How well do first-principles methods describe GeBr2 (P21/c)?

Volume: calculated: r2SCAN+rVV10 29.78 Å³/atom | expt.: 30.49 Å³/atom (diffraction)